Compound & Space group & Case & Method & Calculated smallest direct gap [eV] & expt. \\
\hline
SnSiO$_4$ & Pmn2$_1$, No. 31 & ε$_{biax}$ = +1.5% in the (100) plane & HSE06@PBE & 3.645 & - \\
cubic perovskite RbPbBr$_3$ & - & - & LDA & 1.386 & - \\
LiC & Immm, No. 71 & +2% (001) biaxial strain, out-of-plane dimension fixed & PBE & 3.719 & - \\
tetragonal PbTiO$_3$ & - & ε$_{biax}$ = -0.75% in the (100) plane & mBJ & 2.742 & - \\
Ca$_2$Mg$_4$AsBi$_3$ & Cm, No. 8 & under uniaxial strain of +1.2% in the [001] direction & HSE06@PBE & 0.953 & - \\
RbCaBr$_3$ & Pm-3m, No. 221 & - & r2SCANh & 5.790 & - \\
Pb3ZrTi2O9 & Cm & - & HSE06 & 3.867 & - \\
TiSi6C7 & R3m & +1.5% uniaxial strain along [0001], other dimensions held & vdW-DF-C09 & 1.356 & - \\
InB$_3$P$_4$ & P-43m, No. 215 & - & HSE06 & 0.531 & - \\
PbSi$_5$Ge$_6$ & C2, No. 5 & - & HSE06 & 1.065 & - \\
YSc2GaN4 & R-3m & on the lattice of YSc2InN4 & HSE06 & 2.575 & - \\
Be$_2$ZnF$_6$ & C222, No. 21 & - & TPSS & 6.635 & - \\
ScAlO$_3$ & C2/c, No. 15 & P = 12 GPa & HSEsol & 5.878 & - \\
ScInAl2O6 & P-3m1 & -2% uniaxial strain along [11-20] & PBEsol & 3.138 & - \\
α-Si$_3$N$_4$ & - & ε$_{biax}$ = +3% in the (11-20) plane & PBEsol & 4.522 & unstrained Si3N4 (P31c): optical gap = 5.6 eV (powder, diffuse reflectance edge) \\
HfZrS$_4$ & - & freestanding sheet, biaxially strained in plane by +1% & PBEsol & 1.153 & - \\
KSrVO$_4$ & Pnma, No. 62 & ε$_{biax}$ = +1.5% in the (100) plane & rSCAN & 4.112 & - \\
YSc$_2$N$_3$ & I4/mmm, No. 139 & +2.4% (001) biaxial strain, out-of-plane dimension fixed & LAK & 0.967 & - \\
LiScO$_2$ & P4$_1$2$_1$2, No. 92 & at the lattice parameters of LiAlO$_2$ & HSE06 & 6.174 & - \\
ScInAlN$_3$ & P3m1, No. 156 & under uniaxial strain of -4.5% in the [1-100] direction & HSE06 & 3.243 & - \\
Ge$_2$HfZrO$_6$ & P4mm, No. 99 & - & PBE & 1.899 & - \\
GaB$_2$N$_3$ & Imm2, No. 44 & ε$_{biax}$ = -1.6% in the (001) plane & PBEsol & 3.142 & - \\
cinnabar (HgS) & - & - & LDA (VWN) & 0.983 & band gap = 2.1 eV (cinnabar (alpha), direct) \\
SbBN2 & P-3m1 & - & HSE06@PBE & 2.948 & - \\
K3PBr6 & Fm-3m & at 1 GPa & HSE06 & 3.241 & - \\
ScAl$_3$N$_4$ & Cm, No. 8 & - & LAK & 4.365 & - \\
W$_4$S$_7$Se & P3m1, No. 156 & - & PBE0@PBE & 2.549 & - \\
ordered GeS$_{0.25}$Se$_{0.25}$Te$_{0.5}$ & - & two-dimensional (2D) nanosheet, +3% in-plane biaxial strain & LDA & 0.652 & - \\
Sn$_2$SiGe$_7$C$_{10}$ & C2, No. 5 & shear strain of +2.25% between the [100] and [001] directions & HSE06 & 2.124 & - \\
Au$_2$BiGaO$_4$ & P-3m1, No. 164 & at the lattice parameters of Ag$_2$BiGaO$_4$ & r²SCAN & 1.312 & - \\
PbTi$_2$SnO$_6$ & P4/mmm, No. 123 & P = 3 GPa & PBEsol & 1.215 & - \\
tetragonal perovskite BaTiO$_3$ & - & P = 4 GPa & HSE06 & 3.487 & BaTiO3 (tetragonal, P4mm) at ambient pressure: smallest direct gap = 3.13 eV (single crystal, 298 K, from k^2 extrapolation, optical absorption edge) \\